Relaxed structures from a DFT study of Er on Si's site in SiO2 (P3221)

They can include metastable forms and reference structures, such as a clean host or a free molecule. Learned potentials proposed many of the starting structures, and made any amorphous part.

A periodic cell (ErO48Si23, charge +1), relaxed in r2SCAN with forces of up to 0.30 eV/Å left:
72
Lattice="-4.9196 -8.521 0 -9.8392 0 0 0 0 -10.8317" pbc="T T T"
Si -10.883 -1.836 -10.579
O -7.238 -6.151 -10.255
O -11.991 -5.791 -10.259
O -7.229 -2.59 -9.965
O -4.73 -1.816 -10.003
O -9.69 -6.958 -9.67
O -2.184 -2.507 -9.671
O -4.653 -6.525 -9.628
O -9.617 -1.448 -9.52
Si -11.173 -6.602 -9.088
Si -6.18 -6.251 -9.099
Si -8.44 -2.493 -8.966
Si -3.598 -2.236 -8.942
O -12.058 -7.844 -8.664
O -9.141 -3.877 -8.599
O -6.408 -7.584 -8.164
O -6.137 -4.972 -8.124
O -3.948 -3.564 -8.094
O -3.384 -0.987 -7.94
O -10.96 -5.583 -7.831
Er -13.845 -8.148 -7.736
O -8.014 -1.75 -7.49
Si -9.93 -4.484 -7.297
Si -7.348 -8.501 -7.162
Si -4.905 -4.477 -7.178
O -6.58 -1.706 -7.137
O -4.142 -5.828 -6.642
O -10.674 -3.303 -6.496
O -1.178 -0.743 -6.423
O -8.803 -5.103 -6.335
O -8.27 -7.66 -6.176
O -5.478 -3.686 -5.912
O -13.149 -8.04 -5.79
Si -6.224 -2.292 -5.567
Si -11.055 -2.111 -5.495
Si -13.329 -6.559 -5.265
Si -8.411 -6.284 -5.326
O -2.716 -2.306 -4.971
O -11.971 -5.809 -4.809
O -7.59 -2.465 -4.789
O -6.962 -5.974 -4.718
O -5.153 -1.503 -4.629
O -10.069 -1.91 -4.255
O -9.49 -6.438 -4.149
O -4.513 -6.492 -4.028
Si -3.847 -2.123 -3.833
Si -10.967 -6.118 -3.574
Si -8.613 -2.145 -3.591
Si -6.016 -6.392 -3.481
O -4.194 -3.559 -3.167
O -6.498 -7.789 -2.843
O -11.438 -7.405 -2.737
O -8.67 -3.485 -2.693
O -8.218 -0.887 -2.676
O -10.942 -4.8 -2.627
O -3.305 -1.195 -2.627
O -6.076 -5.248 -2.35
Si -5.04 -4.103 -1.897
Si -12.378 -8.298 -1.791
Si -2.527 -0.045 -1.803
Si -9.808 -4.086 -1.722
O -5.86 -2.854 -1.315
O -8.571 -7.61 -1.159
O -13.464 -7.334 -1.061
O -10.373 -2.863 -0.846
O -9.202 -5.126 -0.688
O -4.118 -4.727 -0.716
O -6.563 -0.475 -0.628
O -1.618 -0.557 -0.539
Si -8.709 -6.481 -0.024
Si -3.611 -6.092 -0.028
Si -6.075 -1.895 -0.049

A periodic cell (ErO48Si23, charge +1, atomic moments summing to 1.7 μB), relaxed in r2SCAN with forces of up to 0.20 eV/Å left:
72
Lattice="-4.9196 -8.521 0 -9.8392 0 0 0 0 -10.8317" pbc="T T T"
Si -1.099 -1.844 -10.689
O -7.228 -6.175 -10.185
O -11.987 -5.813 -10.226
O -7.328 -2.677 -9.977
O -4.871 -1.757 -9.953
O -2.316 -2.478 -9.857
O -9.692 -6.996 -9.723
O -4.629 -6.542 -9.611
O -9.702 -1.534 -9.623
Si -11.158 -6.671 -9.098
Si -6.14 -6.263 -9.056
Si -8.562 -2.578 -8.983
Si -3.65 -2.19 -9.009
O -12.057 -7.931 -8.727
O -9.269 -3.983 -8.65
O -3.954 -3.524 -8.157
O -6.323 -7.605 -8.121
O -6.118 -4.984 -8.083
O -3.348 -0.961 -8
Er -13.838 -8.331 -7.772
O -10.951 -5.746 -7.776
O -8.244 -1.873 -7.538
Si -9.976 -4.567 -7.295
Si -4.899 -4.385 -7.185
Si -2.388 -0.006 -7.169
O -6.286 -1.227 -6.904
O -4.093 -5.639 -6.552
O -10.785 -3.412 -6.515
O -1.182 -0.829 -6.435
O -8.824 -5.11 -6.312
O -8.205 -7.662 -6.184
O -5.527 -3.455 -6.034
O -13.184 -7.994 -5.839
Si -11.08 -2.197 -5.512
Si -6.151 -2.09 -5.449
Si -13.297 -6.5 -5.289
Si -8.366 -6.291 -5.329
O -2.727 -2.343 -4.931
O -11.886 -5.873 -4.817
O -6.916 -5.916 -4.742
O -7.533 -2.333 -4.734
O -5.088 -1.436 -4.431
O -10.071 -2.018 -4.293
O -9.42 -6.534 -4.141
O -4.462 -6.452 -4.029
Si -3.782 -2.132 -3.732
Si -10.903 -6.216 -3.576
Si -8.631 -2.139 -3.582
Si -5.976 -6.367 -3.504
O -4.178 -3.575 -3.113
O -6.478 -7.785 -2.934
O -11.419 -7.498 -2.752
O -8.636 -3.49 -2.697
O -8.356 -0.85 -2.665
O -10.868 -4.91 -2.622
O -3.21 -1.226 -2.538
O -6.05 -5.271 -2.325
Si -7.39 -8.509 -1.824
Si -12.44 -8.299 -1.801
Si -5.047 -4.103 -1.85
Si -9.784 -4.106 -1.739
O -5.891 -2.859 -1.297
O -8.507 -7.524 -1.209
O -13.469 -7.254 -1.105
O -10.477 -2.871 -0.981
O -9.148 -5.057 -0.632
O -4.13 -4.687 -0.646
O -6.701 -0.514 -0.615
O -1.544 -0.473 -0.573
Si -8.679 -6.451 -0.021
Si -3.61 -6.071 -0.009
Si -6.191 -1.922 -0.027

A periodic cell (ErO108Si53, charge +1), relaxed in r2SCAN with forces of up to 0.30 eV/Å left:
162
Lattice="7.3794 -4.2605 -10.8317 0 8.521 -10.8317 7.3794 4.2605 10.8317" pbc="T T T"
O 5.997 4.917 -19.092
Er 8.598 4.541 -18.825
O 8.673 5.627 -17.168
O 5.72 3.587 -16.932
O 7.459 2.462 -15.449
O 7.714 6.244 -14.837
Si 8.587 1.989 -14.41
Si 11.191 6.289 -14.356
Si 6.201 6.354 -14.323
O 8.21 0.558 -13.774
O 5.704 4.916 -13.783
O 10.579 4.89 -13.827
O 8.757 3.097 -13.255
O 11.457 7.222 -13.056
O 6.144 7.44 -13.123
Si 7.148 0.003 -12.692
Si 4.778 4.231 -12.652
Si 9.66 4.288 -12.641
O 6.258 1.225 -12.147
O 3.782 5.342 -12.031
O 8.712 5.424 -12.002
O 10.602 3.718 -11.455
O 3.139 7.798 -11.461
O 7.929 -0.623 -11.434
O 5.685 3.661 -11.441
O 8.144 7.928 -11.44
O 13.342 7.98 -11.311
Si 8.717 -1.883 -10.852
Si 6.198 2.237 -10.885
Si 3.774 6.454 -10.868
Si 11.108 2.324 -10.815
Si 8.672 6.533 -10.828
O 7.637 2.436 -10.192
O 5.224 6.724 -10.239
O 10.147 6.731 -10.199
O 5.174 1.615 -9.803
O 2.844 5.851 -9.651
O 7.779 -2.436 -9.575
O 10.128 1.843 -9.63
O 7.687 6.023 -9.649
O 12.637 6.056 -9.604
Si 3.752 1.889 -9.099
Si 6.27 -2.144 -8.965
Si 8.663 2.056 -9.004
Si 6.21 6.243 -9.048
Si 11.152 6.317 -9.014
Si 1.466 5.876 -8.888
O 2.998 9.238 -8.883
O 7.992 9.191 -8.566
O 5.671 4.861 -8.418
O 8.202 0.69 -8.283
O 10.662 4.994 -8.247
O 11.25 7.566 -7.984
O 3.955 2.944 -7.895
O 8.709 3.243 -7.912
O 6.233 7.365 -7.884
O 6.381 -1.081 -7.782
Si 4.838 4.123 -7.257
O 1.614 6.649 -7.338
Si 7.168 8.56 -7.328
Si 9.671 4.3 -7.167
Si 12.222 8.585 -7.223
Si 7.276 0.092 -7.107
O 2.807 7.388 -6.811
O 13.748 5.392 -6.674
O 11.144 1.103 -6.632
O 6.239 9.666 -6.618
O 11.359 9.777 -6.603
O 6.237 1.175 -6.539
O 3.781 5.099 -6.543
O 8.731 5.414 -6.489
O 8.224 7.99 -6.246
O 3.281 -0.555 -6.069
O 5.831 3.661 -6.081
O 0.732 3.588 -5.998
O 10.576 3.582 -6.038
O 8.176 -0.402 -5.869
Si 3.555 6.372 -5.62
Si 3.816 -1.92 -5.405
Si 1.309 2.202 -5.394
Si 11.121 2.186 -5.435
Si 6.267 2.288 -5.369
Si 13.507 6.428 -5.449
Si 8.572 6.635 -5.45
Si 8.697 -1.79 -5.199
O 4.894 7.007 -4.968
O 2.774 2.447 -4.78
O 12.608 2.369 -4.829
O 7.74 2.476 -4.754
O 5.247 -1.682 -4.708
O 9.95 6.865 -4.655
O 10.163 -1.536 -4.554
O 12.365 5.874 -4.473
O 2.562 6.062 -4.42
O 7.383 6.294 -4.419
O 5.212 10.269 -4.276
O 10.147 10.331 -4.297
O 10.172 1.673 -4.23
O 5.26 1.855 -4.187
Si 5.941 6.564 -3.765
Si 8.684 10.576 -3.661
Si 8.708 1.896 -3.596
Si 13.6 1.941 -3.63
Si 3.781 2.048 -3.581
Si 11.028 6.227 -3.642
O 5.436 5.181 -3.105
O 8.133 0.519 -2.988
O 10.493 4.852 -3.006
O 8.193 9.202 -2.972
O 13.145 0.58 -2.894
O 3.311 0.675 -2.876
O 6.095 7.69 -2.595
O 13.604 3.135 -2.537
O 3.784 3.228 -2.481
O 11.304 7.3 -2.476
O 8.732 11.737 -2.53
O 8.782 2.967 -2.388
Si 4.7 4.414 -1.883
Si 2.309 0.024 -1.794
Si 7.199 0.027 -1.756
Si 9.684 4.159 -1.798
Si 7.24 8.566 -1.838
Si 12.318 -0.058 -1.666
O 6.37 1.274 -1.187
O 1.408 1.175 -1.09
O 8.725 5.223 -1.077
O 3.739 5.466 -1.139
O 11.32 1.034 -1.033
O 6.609 9.757 -0.942
O 5.78 3.809 -0.841
O 8.121 7.716 -0.797
O 10.736 3.586 -0.712
Si 6.257 2.455 -0.094
Si 11.161 2.23 0.031
Si 8.638 6.417 -0.005
Si 6.386 10.843 0.213
O 2.766 2.854 0.525
O 7.691 2.712 0.61
O 10.087 6.737 0.642
O 5.204 6.794 0.636
O 12.6 2.496 0.743
O 5.203 1.979 1.028
O 10.1 1.797 1.16
O 7.63 6 1.186
O 7.763 11.106 1.156
Si 3.717 2.102 1.64
Si 8.622 2.063 1.761
Si 6.156 6.197 1.8
O 5.603 4.799 2.365
O 10.557 4.779 2.356
O 8.145 8.776 2.365
O 3.774 3.035 2.968
O 8.728 3.055 3.035
O 6.191 7.239 3.047
Si 4.696 4.205 3.573
Si 9.672 4.235 3.597
Si 7.176 8.36 3.632
O 8.748 5.397 4.226
O 5.659 3.645 4.747
Si 6.195 2.264 5.379
O 7.664 2.504 6.004
O 7.702 5.952 6.61

A periodic cell (ErO108Si53, charge +1), relaxed in r2SCAN with forces of up to 0.11 eV/Å left:
162
Lattice="7.3794 -4.2605 -10.8317 0 8.521 -10.8317 7.3794 4.2605 10.8317" pbc="T T T"
O 5.956 5.016 -19.126
Er 8.502 4.66 -18.6
O 5.911 3.599 -17.101
O 9.027 4.731 -16.609
Si 8.858 6.214 -16.064
O 7.2 2.37 -15.252
O 7.744 6.325 -14.917
Si 8.536 1.98 -14.459
Si 11.246 6.298 -14.38
Si 6.244 6.361 -14.364
O 5.837 4.906 -13.797
O 10.657 4.933 -13.759
O 8.287 0.572 -13.706
O 8.842 3.118 -13.367
O 6.172 7.452 -13.175
O 11.422 7.327 -13.147
Si 7.193 0.031 -12.653
Si 4.891 4.236 -12.674
Si 9.69 4.282 -12.646
O 6.3 1.236 -12.07
O 3.878 5.366 -12.12
O 8.7 5.39 -12.009
O 3.191 7.807 -11.466
O 7.964 -0.629 -11.406
O 5.757 3.688 -11.419
O 10.573 3.67 -11.437
O 8.127 7.892 -11.442
O 13.195 8.034 -11.269
Si 3.776 6.421 -10.908
Si 8.736 -1.899 -10.83
Si 6.204 2.256 -10.816
Si 11.073 2.286 -10.781
Si 8.642 6.494 -10.825
Si 13.698 6.627 -10.646
O 5.179 6.659 -10.172
O 10.115 6.707 -10.193
O 7.617 2.392 -10.057
O 5.122 1.71 -9.752
O 2.742 5.761 -9.829
O 7.765 -2.406 -9.566
O 10.125 1.834 -9.561
O 7.654 5.988 -9.649
O 12.607 6.011 -9.638
Si 6.221 -2.095 -9.087
Si 3.662 1.961 -9.122
Si 1.419 5.908 -8.988
Si 6.192 6.203 -8.998
Si 11.138 6.29 -9.022
Si 8.678 2.036 -8.893
O 2.889 9.269 -8.722
O 8.013 9.158 -8.579
O 5.696 4.835 -8.311
O 10.657 4.98 -8.232
O 8.29 0.664 -8.133
O 6.215 -0.907 -8.011
O 3.749 3.101 -7.976
O 11.277 7.546 -8.001
O 6.244 7.352 -7.86
O 8.732 3.233 -7.817
O 1.746 6.739 -7.519
Si 7.18 8.557 -7.331
Si 12.241 8.585 -7.265
Si 4.913 3.935 -7.229
Si 7.432 -0.262 -7.146
Si 9.703 4.307 -7.11
O 3.164 6.941 -7.132
O 13.783 5.351 -6.659
O 8.322 -1.533 -6.62
O 11.167 1.104 -6.612
O 6.275 9.692 -6.634
O 11.336 9.693 -6.559
O 5.954 2.92 -6.543
O 8.802 5.434 -6.405
O 8.232 8 -6.239
O 3.323 -0.593 -6.118
O 0.803 3.557 -6.074
O 4.229 4.817 -6.07
O 10.632 3.587 -6.006
O 6.815 0.529 -5.91
Si 3.584 6.222 -5.633
Si 13.438 6.428 -5.506
Si 3.82 -1.95 -5.409
Si 1.337 2.187 -5.405
Si 11.158 2.187 -5.413
Si 8.481 6.65 -5.398
Si 6.425 1.984 -5.329
O 2.825 2.392 -4.833
O 12.647 2.366 -4.813
O 12.077 6.017 -4.782
O 4.703 7.065 -4.819
O 5.26 -1.73 -4.737
O 10.214 -1.632 -4.66
O 7.757 2.59 -4.655
O 2.322 5.998 -4.7
O 7.176 6.262 -4.546
O 9.694 6.934 -4.388
O 5.288 10.284 -4.255
O 10.165 10.346 -4.275
O 10.189 1.673 -4.221
O 5.287 1.799 -4.21
Si 10.958 6.279 -3.654
Si 5.835 6.586 -3.731
Si 8.698 10.591 -3.651
Si 3.81 2.016 -3.611
Si 13.644 1.991 -3.601
Si 8.75 1.942 -3.546
O 8.155 0.559 -2.969
O 10.578 4.858 -2.995
O 5.397 5.207 -3.019
O 8.184 9.222 -2.977
O 3.32 0.66 -2.889
O 13.21 0.639 -2.841
O 6.081 7.715 -2.589
O 3.8 3.196 -2.513
O 13.62 3.209 -2.537
O 11.447 7.29 -2.505
O 8.743 11.738 -2.508
O 8.842 2.987 -2.329
Si 2.334 0.021 -1.787
Si 7.208 0.03 -1.766
Si 9.693 4.236 -1.798
Si 4.661 4.38 -1.842
Si 7.2 8.628 -1.849
Si 12.265 0.018 -1.693
O 11.216 1.129 -1.167
O 6.349 1.249 -1.168
O 8.675 5.328 -1.207
O 1.432 1.166 -1.074
O 3.672 5.396 -1.079
O 6.554 9.862 -1.022
O 5.714 3.764 -0.777
O 8.037 7.801 -0.753
O 10.68 3.703 -0.631
Si 6.207 2.404 -0.053
Si 8.583 6.459 -0.061
Si 11.107 2.274 -0.039
O 10.048 6.737 0.549
O 12.599 2.462 0.566
O 7.646 2.691 0.634
O 2.784 2.819 0.564
O 5.184 6.765 0.633
O 10.093 1.797 1.118
O 5.169 1.876 1.068
O 7.617 5.969 1.136
O 7.689 11.149 1.125
Si 8.619 2.04 1.747
Si 3.694 2.064 1.708
Si 6.156 6.18 1.782
O 8.117 8.807 2.308
O 5.612 4.782 2.362
O 10.507 4.851 2.368
O 3.801 3.029 3.007
O 8.748 3.022 3.025
O 6.215 7.222 3.027
Si 4.721 4.209 3.59
Si 9.666 4.217 3.595
Si 7.209 8.346 3.593
O 8.709 5.316 4.277
O 5.694 3.663 4.76
Si 6.242 2.278 5.373
O 7.711 2.531 5.989
O 7.75 6.025 6.648

A periodic cell (ErO48Si23, charge +2, net moment 1 μB), relaxed in HSE06 with forces of up to 0.12 eV/Å left:
72
Lattice="-4.9196 -8.521 0 -9.8392 0 0 0 0 -10.8317" pbc="T T T"
Si -10.864 -1.859 -10.569
O -7.281 -6.151 -10.258
O -12.04 -5.826 -10.217
O -7.169 -2.596 -9.957
O -4.678 -1.816 -10.048
O -4.692 -6.581 -9.656
O -9.732 -6.94 -9.635
O -2.143 -2.505 -9.627
O -9.568 -1.455 -9.514
Si -6.213 -6.246 -9.123
Si -11.184 -6.537 -9.026
Si -8.381 -2.51 -8.967
Si -3.578 -2.222 -8.952
O -9.076 -3.881 -8.586
O -12.074 -7.737 -8.466
O -6.444 -7.564 -8.168
O -6.127 -4.964 -8.169
O -3.954 -3.537 -8.098
Er -13.984 -8.203 -7.895
O -3.392 -0.978 -7.942
O -10.967 -5.484 -7.814
O -7.973 -1.727 -7.501
Si -9.897 -4.429 -7.283
Si -7.384 -8.48 -7.16
Si -4.922 -4.449 -7.215
O -6.592 -1.629 -7.106
O -4.139 -5.799 -6.66
O -10.615 -3.217 -6.516
O -1.188 -0.68 -6.411
O -8.81 -5.074 -6.302
O -8.329 -7.644 -6.199
O -5.524 -3.707 -5.939
O -13.076 -8.008 -5.801
Si -6.215 -2.294 -5.567
Si -1.191 -2.064 -5.489
Si -13.352 -6.431 -5.283
Si -8.441 -6.285 -5.325
O -2.676 -2.303 -4.953
O -11.987 -5.786 -4.798
O -7.568 -2.451 -4.769
O -6.987 -6.017 -4.715
O -5.116 -1.523 -4.657
O -10.025 -1.835 -4.273
O -9.524 -6.453 -4.158
O -4.565 -6.68 -4.124
Si -3.825 -2.127 -3.833
Si -10.974 -6.119 -3.553
Si -8.601 -2.15 -3.578
Si -6.048 -6.451 -3.491
O -4.159 -3.577 -3.187
O -6.531 -7.808 -2.806
O -11.456 -7.408 -2.741
O -8.695 -3.493 -2.699
O -8.198 -0.902 -2.661
O -10.964 -4.797 -2.63
O -3.326 -1.21 -2.607
O -6.001 -5.275 -2.413
Si -5.009 -4.116 -1.921
Si -12.362 -8.319 -1.78
Si -2.546 -0.079 -1.766
Si -9.817 -4.105 -1.723
O -5.849 -2.885 -1.334
O -8.596 -7.681 -1.091
O -13.454 -7.365 -1.052
O -10.361 -2.904 -0.811
O -9.218 -5.18 -0.726
O -4.118 -4.75 -0.726
O -6.547 -0.492 -0.62
O -1.598 -0.59 -0.533
Si -6.033 -1.914 -0.075
Si -8.751 -6.512 -0.007
Si -3.631 -6.115 -0.041

A periodic cell (ErO48Si23, charge +1), relaxed in HSE06 with forces of up to 0.18 eV/Å left:
72
Lattice="-4.9196 -8.521 0 -9.8392 0 0 0 0 -10.8317" pbc="T T T"
Si -6.088 -1.975 -10.829
Si -10.88 -2.018 -10.645
O -4.606 -1.768 -10.254
O -7.063 -6.055 -10.182
O -11.906 -5.643 -10.249
O -9.558 -6.795 -9.732
O -4.493 -6.582 -9.689
O -9.506 -1.723 -9.685
O -6.999 -2.601 -9.626
O -2.153 -2.486 -9.59
Si -11.041 -6.513 -9.148
Si -5.995 -6.369 -9.077
Si -3.624 -2.138 -9.034
O -11.853 -7.835 -8.874
Si -8.384 -2.646 -8.88
O -6.267 -7.823 -8.366
O -9.021 -4.026 -8.449
O -4.172 -3.385 -8.195
Er -13.679 -8.276 -8.051
O -3.513 -0.848 -8.079
O -5.875 -5.322 -7.893
O -10.904 -5.629 -7.784
Si -7.394 -8.438 -7.307
O -8.172 -1.865 -7.346
Si -9.97 -4.481 -7.18
Si -4.955 -4.258 -7.098
O -6.95 -1.188 -6.892
O -8.245 -7.312 -6.576
O -10.808 -3.219 -6.643
O -6.051 -3.456 -6.26
O -1.528 -0.729 -6.309
O -13.626 -7.434 -6.242
O -3.914 -4.866 -6.06
O -9.013 -4.934 -5.972
Si -6.309 -2.066 -5.547
Si -1.295 -2.114 -5.515
Si -8.409 -6.283 -5.338
Si -13.383 -6.226 -5.26
O -4.957 -1.481 -4.869
O -11.856 -6.056 -4.759
O -6.955 -6.05 -4.703
O -2.592 -2.541 -4.686
O -9.941 -1.795 -4.511
O -7.384 -2.193 -4.404
O -9.414 -6.824 -4.197
O -4.462 -6.459 -3.945
Si -3.866 -2.127 -3.806
Si -10.876 -6.516 -3.573
Si -5.994 -6.469 -3.475
Si -8.72 -2.111 -3.535
O -4.456 -3.469 -3.132
O -11.414 -7.872 -2.882
O -6.426 -7.905 -2.888
O -8.945 -3.546 -2.86
O -3.408 -1.147 -2.602
O -10.821 -5.336 -2.46
O -8.558 -0.961 -2.418
O -6.126 -5.367 -2.306
Si -5.171 -4.158 -1.859
Si -12.437 -8.433 -1.776
Si -2.471 -0.092 -1.812
Si -9.848 -4.269 -1.75
O -6.11 -3.062 -1.167
O -8.367 -7.541 -1.114
O -13.275 -7.221 -1.124
O -10.643 -3.15 -0.908
O -4.11 -4.703 -0.754
O -8.888 -4.985 -0.698
O -1.537 -0.711 -0.617
O -6.691 -0.621 -0.586
Si -3.484 -6.015 -0.073
Si -8.499 -6.373 -0.025

A periodic cell (ErO48Si23, charge -1), relaxed in HSE06:
72
Lattice="-4.9196 -8.521 0 -9.8392 0 0 0 0 -10.8317" pbc="T T T"
Si -13.407 -6.228 -10.806
Si -6.153 -1.986 -10.766
O -9.519 -2.042 -10.375
O -11.902 -5.946 -10.312
O -6.977 -5.946 -10.17
O -4.688 -1.72 -10.151
O -2.214 -2.539 -9.774
O -9.423 -6.699 -9.714
O -4.519 -6.625 -9.556
O -7.132 -2.557 -9.616
Si -10.941 -6.624 -9.177
Si -8.671 -2.525 -9.082
Si -3.616 -2.208 -9.055
Si -5.994 -6.366 -8.945
O -11.453 -8.062 -8.823
O -9.147 -3.999 -8.589
O -6.484 -7.759 -8.307
O -4.115 -3.535 -8.302
O -3.426 -1.047 -7.969
O -10.966 -5.654 -7.855
O -8.94 -1.562 -7.874
O -6.011 -5.205 -7.819
Si -10.021 -4.467 -7.308
Si -7.395 -8.52 -7.221
Er -7.762 -0.004 -7.219
Si -5.104 -4.052 -7.133
O -13.848 -6.955 -6.582
O -10.927 -3.31 -6.626
O -6.045 -2.86 -6.588
O -8.348 -7.472 -6.477
O -9.039 -4.986 -6.135
O -1.567 -0.759 -6.133
O -4.237 -4.525 -5.849
O -6.53 -0.457 -5.612
Si -10.912 -2.153 -5.498
Si -8.538 -6.314 -5.387
Si -3.751 -5.999 -5.366
Si -6.018 -1.896 -5.262
O -9.435 -1.895 -4.888
O -12.053 -5.966 -4.826
O -7.136 -5.987 -4.668
O -4.5 -1.823 -4.726
O -9.608 -6.805 -4.292
O -2.053 -2.576 -4.273
O -4.602 -6.493 -4.079
O -6.981 -2.577 -4.13
Si -11.073 -6.537 -3.678
Si -8.486 -2.293 -3.636
Si -3.492 -2.308 -3.589
Si -6.092 -6.412 -3.519
O -9.053 -3.651 -2.994
O -11.61 -7.856 -2.937
O -6.491 -7.857 -2.938
O -4.074 -3.631 -2.878
O -10.919 -5.43 -2.515
O -8.54 -1.114 -2.526
O -3.4 -1.145 -2.47
O -6.092 -5.307 -2.349
Si -9.991 -4.304 -1.863
Si -7.618 0 -1.804
Si -2.497 0 -1.803
Si -5.068 -4.217 -1.749
O -11.018 -3.213 -1.268
O -13.459 -7.405 -1.085
O -8.323 -7.377 -1.139
O -5.997 -3.089 -1.1
O -9.001 -4.892 -0.732
O -6.694 -0.666 -0.67
O -1.573 -0.664 -0.666
O -4.135 -4.869 -0.615
Si -11.013 -2.112 -0.094
Si -8.417 -6.214 -0.02

A periodic cell (ErO48Si23, net moment 1 μB), relaxed in HSE06:
72
Lattice="-4.9196 -8.521 0 -9.8392 0 0 0 0 -10.8317" pbc="T T T"
Si -13.435 -6.234 -10.811
Si -6.117 -1.967 -10.819
O -9.553 -2.024 -10.404
O -11.927 -5.978 -10.31
O -7.015 -5.946 -10.148
O -4.69 -1.689 -10.142
O -2.225 -2.537 -9.771
O -9.459 -6.716 -9.722
O -7.12 -2.575 -9.675
O -4.548 -6.639 -9.566
Si -10.971 -6.636 -9.171
Si -8.653 -2.647 -9.249
Si -3.629 -2.203 -9.043
Si -6.014 -6.376 -8.942
O -11.491 -8.062 -8.753
O -9.082 -3.984 -8.498
O -6.477 -7.777 -8.293
O -4.145 -3.533 -8.314
O -9.082 -1.571 -8.054
O -10.975 -5.626 -7.876
O -3.424 -1.058 -7.946
O -6.022 -5.219 -7.809
Si -10.04 -4.486 -7.256
Si -2.478 -0.002 -7.204
Si -5.118 -4.058 -7.135
Er -7.738 -0.041 -7.141
O -13.75 -6.952 -6.589
O -10.904 -3.275 -6.632
O -6.067 -2.858 -6.588
O -8.351 -7.479 -6.459
O -9.066 -5.002 -6.093
O -1.535 -0.749 -6.128
O -4.24 -4.528 -5.859
O -6.492 -0.466 -5.578
Si -10.895 -2.138 -5.474
Si -8.533 -6.33 -5.358
Si -3.719 -5.985 -5.359
Si -5.979 -1.915 -5.24
O -9.372 -1.907 -4.943
O -12.028 -5.931 -4.803
O -7.125 -5.977 -4.671
O -4.452 -1.854 -4.743
O -9.595 -6.821 -4.257
O -2.002 -2.56 -4.235
O -4.594 -6.512 -4.104
O -6.948 -2.583 -4.108
Si -11.059 -6.529 -3.653
Si -8.462 -2.299 -3.639
Si -3.463 -2.316 -3.577
Si -6.08 -6.417 -3.527
O -6.499 -7.862 -2.953
O -9.052 -3.645 -2.993
O -11.624 -7.849 -2.938
O -4.036 -3.654 -2.891
O -10.9 -5.438 -2.477
O -8.547 -1.114 -2.54
O -3.41 -1.149 -2.458
O -6.071 -5.316 -2.353
Si -9.989 -4.289 -1.855
Si -12.559 -8.509 -1.816
Si -7.443 -8.494 -1.817
Si -5.045 -4.223 -1.766
O -11.027 -3.186 -1.287
O -8.349 -7.333 -1.173
O -13.493 -7.405 -1.097
O -5.963 -3.061 -1.149
O -9.019 -4.839 -0.673
O -6.721 -0.65 -0.664
O -1.614 -0.626 -0.652
O -4.139 -4.858 -0.602
Si -1.241 -2.088 -0.122
Si -8.445 -6.208 -0.018

A periodic cell (ErO48Si23, net moment 1 μB), relaxed in HSE06 with forces of up to 0.27 eV/Å left:
72
Lattice="-4.9196 -8.521 0 -9.8392 0 0 0 0 -10.8317" pbc="T T T"
Si -13.431 -6.235 -10.815
Si -6.11 -1.957 -10.806
O -9.531 -2.045 -10.432
O -11.923 -5.977 -10.315
O -7.003 -5.945 -10.156
O -4.675 -1.688 -10.141
O -2.206 -2.539 -9.765
O -9.449 -6.694 -9.706
O -7.11 -2.558 -9.653
O -4.536 -6.646 -9.564
Si -10.965 -6.622 -9.168
Si -8.648 -2.635 -9.245
Si -3.613 -2.204 -9.042
Si -6.006 -6.378 -8.947
O -11.483 -8.043 -8.735
O -9.075 -3.969 -8.492
O -6.474 -7.777 -8.299
O -4.133 -3.534 -8.315
O -9.092 -1.543 -8.077
O -10.981 -5.605 -7.878
O -3.415 -1.06 -7.943
O -6.012 -5.219 -7.818
Si -10.036 -4.474 -7.255
Si -2.472 0.001 -7.206
Si -5.111 -4.058 -7.142
Er -7.758 -0.026 -7.141
O -13.801 -6.974 -6.558
O -10.898 -3.266 -6.625
O -6.064 -2.861 -6.592
O -8.345 -7.473 -6.467
O -9.06 -4.999 -6.097
O -1.535 -0.741 -6.122
O -4.232 -4.532 -5.868
O -6.517 -0.475 -5.597
Si -10.897 -2.13 -5.468
Si -8.531 -6.329 -5.362
Si -3.729 -5.989 -5.349
Si -5.992 -1.918 -5.246
O -9.38 -1.891 -4.929
O -12.027 -5.964 -4.822
O -7.124 -5.977 -4.67
O -4.466 -1.852 -4.747
O -9.594 -6.83 -4.268
O -2.014 -2.559 -4.238
O -4.594 -6.477 -4.072
O -6.955 -2.593 -4.114
Si -11.061 -6.548 -3.665
Si -8.465 -2.303 -3.636
Si -3.476 -2.316 -3.581
Si -6.089 -6.406 -3.514
O -9.068 -3.653 -3.008
O -11.622 -7.868 -2.943
O -6.5 -7.854 -2.944
O -4.049 -3.652 -2.889
O -10.909 -5.452 -2.491
O -8.537 -1.134 -2.519
O -3.416 -1.147 -2.466
O -6.096 -5.302 -2.341
Si -9.995 -4.305 -1.866
Si -12.553 -8.516 -1.81
Si -7.441 -8.503 -1.815
Si -5.057 -4.216 -1.76
O -11.036 -3.21 -1.285
O -8.35 -7.357 -1.152
O -13.487 -7.404 -1.104
O -5.963 -3.048 -1.139
O -9.015 -4.856 -0.696
O -1.602 -0.646 -0.664
O -4.149 -4.861 -0.602
O -6.713 -0.637 -0.647
Si -1.227 -2.104 -0.128
Si -8.439 -6.212 -0.017
